With HISS, we obtain for the (0001) Zn2IrGe surface (space group P6_3/mmc, #194) (4.1 Å film) a calculated VBM–CBM gap of 0.00 eV.
Calculations on Zn2LaSrSi2 (space group P-3m1, #164) with TASK yield a calculated VBM–CBM gap of 0.00 eV.
With r²SCAN+rVV10, we obtain for a freestanding sheet of PtS2Cl2 (space group C2/m, #12) (2 layers) a calculated VBM–CBM gap of 0.86 eV.
Calculations on the (1 1 1) ZrRb2Br6 surface (space group Fm-3m, #225) (12.3 Å film) with HSE06 hybrid DFT yield a calculated VBM–CBM gap of 4.02 eV.
With HISS, we obtain for a (010) surface slab of InBi2SbTe6 (about 10 Å thick (on the ordered crystal's own axes), with Ga for the outermost Sb) a calculated VBM–CBM gap of 0.00 eV.
Calculations on the (10-10) surface of VSn (space group P6/mmm) (12.5 Å film) with r2SCAN meta-GGA yield a calculated VBM–CBM gap of 0.00 eV.
Calculations on AgScTe2O8 (space group Cmmm, #65) with HSE06 hybrid DFT yield a calculated VBM–CBM gap of 0.84 eV.
Calculations on the (0 1 0) W2SrO6 surface (space group C2/m, #12) (17.6 Å film) with r²SCAN+rVV10 yield a calculated VBM–CBM gap of 1.64 eV.
Calculations on the (1 0 0) Cu2PdHf2 surface (space group P4/mbm, #127) (10.2 Å film) with vdW-DF-C09 yield a calculated VBM–CBM gap of 0.00 eV.
Calculations on the (110) surface of HfNH (space group F-43m) (8.7 Å film) with HSE06 hybrid DFT yield a calculated VBM–CBM gap of 2.55 eV.
Calculations on the (1 0 0) Sr5N2S2 surface (space group C2/m, #12) (11.3 Å film) with HISS yield a calculated VBM–CBM gap of 2.09 eV.
Calculations on the (10-10) PdLaMg surface (space group P-62m, #189) (13.2 Å film) with HSE06 hybrid DFT yield a calculated VBM–CBM gap of 0.00 eV.
With HISS, we obtain for the (100) surface of BeGeN2 (space group Pna21) (5.1 Å film) a calculated VBM–CBM gap of 3.98 eV. In the lab, bulk BeGeN2 (Pmc21) shows a band gap of 4.9 eV (powder, diffuse reflectance).
Calculations on AlInGe2O7 (space group Imma) with DFT (PBEsol) yield a calculated VBM–CBM gap of 1.79 eV.
Calculations on a (110) surface slab of NiCo2Ru2Si10 (about 9 Å thick (on the ordered crystal's own axes), with Ir for the outermost Co) with DFT (PBEsol) yield a calculated VBM–CBM gap of 0.00 eV.
Calculations on CuRb2Cs3Sb2 (space group R-3m, #166) with r2SCAN meta-GGA yield a calculated VBM–CBM gap of 1.43 eV.
With DFT (PBEsol), we obtain for VTiZr2C4 (space group R3m, #160) a calculated VBM–CBM gap of 0.00 eV.
With r2SCAN meta-GGA, we obtain for the (1 0 0) SnCs2Cl3Br surface (space group I4mm, #107) (8.2 Å film) a calculated VBM–CBM gap of 2.35 eV.
With rVV10, we obtain for a sheet of In5GaTeSe5 (space group Cm) (2 layers) a calculated VBM–CBM gap of 0.64 eV.
With DFT (PBEsol), we obtain for the (1 1 0) Ag4PdCa5 surface (space group P4/mmm, #123) (7.6 Å film) a calculated VBM–CBM gap of 0.00 eV.
With DFT (PBEsol), we obtain for the (0 1 0) monoclinic Cu2SiS3 surface (11.0 Å film) a calculated VBM–CBM gap of 0.67 eV. Experiment gives bulk Cu2SiS3 (Cc) a band gap of 2.56 eV (powder).
Calculations on the (11-20) AmRbO2F2 surface (space group R-3m, #166) (8.5 Å film) with HSE12s (remark: doubtful) yield a calculated VBM–CBM gap of 4.01 eV.
Calculations on the (1 0 1) Ti6CSb2 surface (space group Fm-3m, #225) (4.8 Å film) with HISS (remark: doubtful) yield a calculated VBM–CBM gap of 0.46 eV.
With r²SCAN+SOC, we obtain for the (1 0 0) Zn7Ir3 surface (space group C2/m, #12) (20.0 Å film) a calculated VBM–CBM gap of 0.00 eV.
With HSE06+D3(BJ), we obtain for GaIn7Se8 (space group Cm, #8) a calculated VBM–CBM gap of 1.20 eV.
Calculations on the (1 1 0) GaCuZr surface (space group F-43m, #216) (10.5 Å film) with HSE06 hybrid DFT yield a calculated VBM–CBM gap of 0.00 eV.
With HSE06 hybrid DFT, we obtain for the (1 1 0) Pd2La2O5 surface (space group P4_2/m, #84) (9.4 Å film) a calculated VBM–CBM gap of 2.30 eV.
With optB86b-vdW, we obtain for TaW2SnS8 (space group Cm) a calculated VBM–CBM gap of 0.00 eV.
With HSE06 hybrid DFT, we obtain for the (001) surface of LuAgTe2 (space group P-421m) (9.2 Å film) a calculated VBM–CBM gap of 2.52 eV.
With DFT-LDA, we obtain for the (1 0 0) Al2GaV5 surface (space group I4/mmm, #139) (5.5 Å film) a calculated VBM–CBM gap of 0.00 eV.
With HSE06 hybrid DFT, we obtain for orthorhombic ScGdO3 a calculated VBM–CBM gap of 6.13 eV.
With rVV10, we obtain for a freestanding sheet of Sn3NbS8 (space group C2/m, #12) (2 layers) a calculated VBM–CBM gap of 0.00 eV.